First-principles data

In experiments on CaF4Zn (I41/a), a = 5.323, c = 11.012 Å (diffraction). With r2SCAN meta-GGA, we obtain for scheelite-type CaF₄Zn a lattice parameter a of 5.267 Å, a lattice parameter c of 10.99 Å, a density of 3.953 g/cm3, an average nearest-neighbour interatomic distance of 2.000 Å and a closest atom–atom distance of 1.934 Å.
Measurements on Sr3CrN3 (P63/m) find a = 7.724, c = 5.249 Å (single crystal, single-crystal X-ray diffraction). Calculations on Sr3CrN3 (P63/m) with r2SCAN meta-GGA yield a lattice parameter a of 7.788 Å and a lattice parameter c of 5.227 Å.
Calculations on Br₂Cl₃K₅ (C2/m) with DFT (PBE) yield a lattice parameter a of 15.29 Å, a b-axis lattice constant of 4.599 Å, a lattice parameter c of 11.28 Å and a β (conventional cell) of 119.5 °.
With DFT (PBEsol), we obtain for a Zn_In center (site 1 of 2) in CuIn₂Te₄ (I-4) (substituted fraction x = 1/10) a lattice parameter a of 5.979 Å, a lattice parameter c of 11.84 Å, a mean distance between the dopant and its 4 nearest neighbours of 2.623 Å and a volume change per atom of -1.586 %.
With DFT (PBEsol), we obtain for a Cr_Mn center in Al₂MnTe₄ (Fmm2) (substituted fraction x = 1/4) a lattice parameter a of 8.305 Å, a b-axis lattice constant of 8.285 Å, a lattice parameter c of 12.33 Å, a mean distance between the dopant and its 4 nearest neighbours of 2.673 Å and a volume change per atom of -0.074 %.
With r2SCAN meta-GGA, we obtain for a Na_Li center in wurtzite BrLi (P6₃mc) (substituted fraction x = 1/18) a lattice parameter a of 4.179 Å, a lattice parameter c of 6.694 Å, a mean distance between the dopant and its 4 nearest neighbours of 2.765 Å and a volume change per atom of 1.981 %.
Calculations on WMo3S5Se3 (Pm) with PBE+D3(BJ) yield a lattice parameter a of 5.533 Å, a b-axis lattice constant of 3.199 Å, a lattice parameter c of 12.41 Å, a density of 6.570 g/cm3, an average nearest-neighbour interatomic distance of 2.430 Å and a β (conventional cell) of 90.44 °.
Calculations on a Sb_Sn center in Ca₂O₄Sn (Pbam) (substituted fraction x = 1/4) with DFT (PBE) yield a lattice parameter a of 5.807 Å, a b-axis lattice constant of 9.844 Å, a lattice parameter c of 3.325 Å, a mean distance between the dopant and its 6 nearest neighbours of 2.162 Å and a volume change per atom of 1.095 %.